compound	space group	case	theory	remark	result	experiment
Ba5Co2Cr3O14	P1	-	PBE+U	-	magnetic moment 0.08 μB/atom	-
Cd2HfTiO6	R3	-1% biaxial strain in the (0001) plane	DFT (PBEsol)	-	cell volume per atom 11.8 A^3/atom	-
SnGeSb4Te8	Cm	+1% uniaxial strain along [001]	DFT (PBE)	-	strain-induced change in total energy 0.507 meV atom⁻¹; uniaxial stress σ (positive in tension) 0.452 GPa	-
MgSiAs2	Pna21	-	HSE06@PBE	-	calculated bandgap 2.05 eV	MgSiAs2 (I-42d): band gap 1.83 eV
AuAlS3	Cc	-	DFT (PBEsol)	-	formation energy per atom -0.44 eV per atom	-
LiAgF2	Pmn21	-	DFT (PBE)	-	formation energy per atom -1.94 eV per atom	-
Zn4S2TeSe	P-4m2	-	HSE06@PBE	-	calculated direct gap E_g,dir 1.963 eV	-
WSe3	Pm-3m	-	PET-MAD-S 1.6 (machine-learned potential)	-	cell volume per atom 29.2 A^3/atom	-
HfGeTi2O8	Pmm2	-3% biaxial strain in the (001) plane, other dimensions held	rev-vdW-DF2	doubtful	electron band mass 3.28 m_0	-
ThRh2Si2	I4/mmm	-	PET-OMat-S (machine-learned potential)	-	frequency of the lowest Γ-point optical mode (negative values denote imaginary frequencies) 108.8 cm^-1	-
BaCaSn2O6	Amm2	-	DFT (r2SCAN)	without LO-TO splitting	top zone-centre optical mode 788 cm^-1	-
ErGd2Ni6Al9	P6/mmm	-	PBE+U	-	cell volume per atom 16.0 A^3/atom	-
BN	P-6m2	-1.6% biaxial strain in the (0001) plane	GFN1-xTB (tight binding)	-	strain-induced change in total energy 16.68 meV atom⁻¹; mean biaxial stress (tension positive) -18.75 GPa	-
MnCrB7C	Pm	-	DFT (PBEsol)	-	N(E) within ~0.2 eV of E_F 0.288 states/eV per atom; spin polarization near E_F 1.94 %; maximum site-projected spin moment 0.460 μ_B	-
GaYN2	Cm	-	vdW-DF-cx	doubtful: it includes the strain energy of another functional's geometry	formation energy per atom -0.98 eV per atom	-
ordered W0.5Mo0.5S2	-	atomically thin sheet	DFT (PBE)	-	frequency of the lowest Γ-point optical mode (negative values denote imaginary frequencies) 141.3 cm^-1	-